First-principles data

monoclinic Sc4Y2Si6O21 in C2/m; first-order quasi-harmonic phonons in HSE06 (with r2SCAN's k-mesh correction); vibrationally corrected HSE06 volume V at T = 300 K 12.05 A^3/atom; degree of cancellation of the positive part of the thermal expansion by negative-γ phonon modes at 300 K with the HSE06 hybrid functional 25 %
RaNbO3 in P63/mmc; r2SCAN; density ρ 8.29 g/cc; energy above the lowest-energy combination of other phases 19 meV atom⁻¹; atomisation energy per atom 6.28 eV per atom; DOS at EF 0.24 per eV per atom
Nb2BAs in P63/mmc, spin-orbit: if heavy; r2SCAN; ρ(300 K) for 8 nm × 8 nm wire (r2SCAN, SOC-corrected where applicable) 35.5 μΩ-cm
tetragonal Ta2HfN in P4/nmm; r2SCAN; heat of formation -0.93 eV per atom
cubic WInBaKO6 in F-43m; HSE06; calculated smallest direct gap 4.61 eV
tetragonal MoVSr2O6 in P4/mmm; r2SCAN; magnetization M 0.05 μ_B/atom
2H-carborundum in P63mc, temperature: 300, grain: 20; r2SCAN; c-axis lattice thermal conductivity at 300 K from the Boltzmann transport equation with r2SCAN 428.95 W/mK [experimental value: SiC (6H, P63mc): thermal conductivity = 273 W/(m K) (single crystal, along c, 300 K, semi-insulating)]
CoMn5O4 in P4mm; r2SCAN; heat of formation -1.44 eV per atom
trigonal Sn3Ga9Li2NaP12 in P3m1, (11-20) surface plane; r2SCAN+rVV10; surface energy 1.06 J/m^2
monoclinic FeCa9O10 in C2/m; r2SCAN+U (remark: the magnetic order is undecided); maximum magnetic moment on an individual atom 3.52 Bohr magnetons; saturation magnetisation μ_0M_s 0.17 T; energetic preference for ferromagnetism over the lowest-lying alternative ordering 0.0 meV per magnetic atom
Ba3Al2TiO4(BO3)2F2 in Amm2; r2SCAN; optical dielectric constant calculated with r2SCAN 3.43
trigonal TaHf12CoBa14O42 in P3m1; r2SCAN+rVV10; density ρ 8.18 g/cc; energy above the lowest-energy combination of other phases 15 meV atom⁻¹; atomisation energy per atom 7.08 eV per atom
monoclinic TaF3 (tantalum(III) fluoride) in C2/m; r2SCAN+rVV10; magnetization M 0.00 μ_B/atom
L12 Al3Li; r2SCAN; calculated electronic band gap 0.00 eV
monoclinic Sn4Tl3CsS6 in P21; Slack's formula on r2SCAN+rVV10's elastic constants; lattice thermal conductivity at 300 K from the Slack model 0.1 W/mK
rhombohedral ordered Sn0.5Ge0.5Te in R3m, (11-20) surface plane; r2SCAN; surface energy 0.36 J/m^2
orthorhombic Zn3Au2 in Cmcm; r2SCAN+rVV10; mean atomic volume 15.1 A^3/atom
rhombohedral Ga3Dy in R-3m; r2SCAN; mean atomic volume 18.9 A^3/atom [experimental value: Ga3Dy (Pm-3m): volume = 19.48 Å³/atom (diffraction)]
orthorhombic ordered Mg0.5Zn0.5O in Pmc21, (120) surface plane; r2SCAN; surface energy 1.32 J/m^2
tetragonal SnZn2Co in P42/mnm; r2SCAN; magnetization M 0.00 μ_B/atom
(NF3)(CF4) in R3m; HSE06+D3; calculated electronic band gap 9.20 eV
rhombohedral GaSbB2O6 in R-3; rev-vdW-DF2; mean atomic volume 10.5 A^3/atom
Zr3TiN4 in P-3m1; r2SCAN; density ρ 6.87 g/cc; energy above the lowest-energy combination of other phases 44 meV atom⁻¹; atomisation energy per atom 7.02 eV per atom; DOS at EF 0.20 per eV per atom
cubic NbSc in Pm-3m; G0W0 from r2SCAN; G0W0 quasiparticle lifetime of electrons 2 eV above the Fermi level 3.8 fs; hot-electron inelastic mean free path at 2 eV calculated with G0W0 1.5 nm; hot-electron inelastic mean free path at 5 eV calculated with G0W0 0.4 nm; quasihole lifetime at 2 eV from one-shot GW 2.5 fs; inelastic scattering length of holes at 2 eV in the G0W0 approximation 0.7 nm